Computed values

formula; symmetry; system; method; remark; result; experiment
Y₂Ga; Pnma; (010) surface; r2SCAN+rVV10; -; work function 3.43 eV; -
MnGeO₄; I4₁md; (110) surface; r2SCAN+U; -; surface energy 1.34 J/m^2; -
CaCo₂Si₂; I4/mmm; -; r²SCAN; -; "ρ_calc 4.81 g cm⁻³; energy relative to competing phases -49 meV per atom; density of states at the Fermi energy 0.33 per eV per atom"; -
Ag₂CdSiS₄; Pc; -; DD-r2SCANH with spin-orbit coupling; -; offset of the lowest direct gap above the band gap computed with DD-r²SCANH 0.06 eV; -
TiVO₄; C222₁; -; PBE0; -; "computed lowest direct bandgap 3.00 eV; ρ_calc 4.05 g cm⁻³; energy relative to competing phases 29 meV per atom"; -
HoWC₂; Pnma; -; r²SCAN; -; "ω_max(Γ) without LO-TO splitting 774 cm-1; lowest optic-mode frequency ω_opt,min 86 cm-1; r.m.s. frequency √⟨ω²⟩ of the vibrational modes 414 cm-1"; -
ordered Hf₀.₅Ti₀.₅Ir₃; P4/mmm; (113) surface; r²SCAN; -; surface energy 2.92 J/m^2; -
Cs2PbO2; P-1; -; r2SCANh; -; computed energy gap 2.71 eV; -
ordered Hf₀.₅Zr₂.₅Si₂; P4/m; -; Ziman's formula (on r2SCAN's electron-phonon coupling, with PBEsol's spin-orbit correction); -; temperature coefficient of the phonon-limited resistivity at room temperature (r2SCAN, with any spin-orbit correction) 0.377 % per K; -
CsKTiO₃; C2/c; -; r2SCAN, of the electrons alone, at long wavelengths; -; "optical anisotropy Δn 0.200; optical index n 1.817"; -
LiFe₆Ge₄; R3̄m; -; r²SCAN; -; mean atomic volume 13.1 Å³/atom; volume 13.13 Å³/atom (diffraction)
CoGa2O4; Fd-3m; temperature: 300; r2SCAN+U; without scattering by spins; "lattice thermal conductivity along the most conductive direction at room temperature (BTE, r2SCAN+U) 24.13 W/m-K; average lattice thermal conductivity of the isotopically pure crystal at room temperature (BTE, r2SCAN+U) 24.26 W/m-K; r2SCAN+U phonon thermal conductivity in the a direction at room temperature from Boltzmann transport theory 24.13 W/m-K; b-axis lattice thermal conductivity κ_l at room temperature from Boltzmann transport theory at the r²SCAN+U level 24.13 W/m-K; r²SCAN+U Boltzmann transport lattice thermal conductivity κ_lat along [001] at room temperature 24.13 W/m-K"; thermal conductivity 13.4 W/(m K) (spinel, single crystal, 298 K)
cotunnite-type CaF₂; -; -; r²SCAN; -; computed lowest direct bandgap 8.73 eV; CaF2 (Fm-3m): smallest direct gap 12.1 eV (far-UV reflectance)
Sc₄Ni₃Al₁₆; P4/mmm; -; r²SCAN; -; formation energy per atom -0.51 eV atom⁻¹; -
GeSb₂O₅; C2/c; -; HSE; -; computed energy gap 3.75 eV; -
AgSnTe₂; P4/mmm; -; r2SCAN+rVV10; -; "transport spin polarisation P_t (negative for minority spin) 0.00 %; √⟨v_F²⟩ 7.05 10⁵ m/s; lowest plasma frequency ω_p along any direction 4.55 eV; resistivity scaling figure of merit ρ_0 × λ 14.9 10⁻¹⁶ Ω m²; ρ_0λ along the optimal transport axis 12.1 10⁻¹⁶ Ω m²; resistivity scaling figure of merit ρ_0 × λ (worst axis) 16.9 10⁻¹⁶ Ω m²"; -